Simulation summary

rock-salt SnTe [Fm-3m] | SCAN | volume per atom: 31.7 Å³ per atom [experimental value: volume = 31.11 Å³/atom (diffraction)]